When rock-salt ScS in Fm-3m is calculated with DFT (PBE), the cell volume per atom is 17.8 Å3/atom. Measurements on ScS (Fm-3m) find a volume of 17.23 Å³/atom (diffraction). We ran DFT (PBE) on orthorhombic C2GeRe4SiY2 in Amm2 (+0.8% biaxial strain in the (001) plane) and found that its longest Y bond length in the first coordination shell is 3.404 angstrom and its relative change in the (001) interplanar spacing is -0.664 %. When Zr4Nb2C3N3 in P3m1 is calculated with PET-OMat-S (machine-learned potential), the bulk modulus B is 245 GPa. We ran DFT (PBEsol) on monoclinic Co4Si4TiV3 in Pm (+1.6% uniaxial strain along [100], other dimensions held) and found that its mean NN distance is 2.330 angstrom, its minimum first-shell distance around Si is 2.224 angstrom and its longest Si bond length in the first coordination shell is 2.592 angstrom. When trigonal lanthanum yttrium oxide in P3m1 is calculated with DFT-LDA, the heat of formation is -3.86 eV atom⁻¹. We ran DFT (PBEsol) on orthorhombic MgSiN2 in Pna21 (+2% biaxial strain in the (010) plane, other dimensions held) and found that its ε(0) is 9.3. In the lab, unstrained MgSiN2 (Pna21) shows a static permittivity of 10 (powder). When 3C-SiC in F-43m (at 7.5 GPa) is calculated with Tersoff (force field), the cell volume per atom is 10.0 Å3/atom. Experimentally, SiC (F-43m) at ambient pressure has a volume of 10.35 Å³/atom (diffraction). We ran DFT (PBE) on tetragonal Ca2CrO4 in I4/mmm (-1.5% biaxial strain in the (001) plane) and found that its magnetization M is 0.27 μB per atom.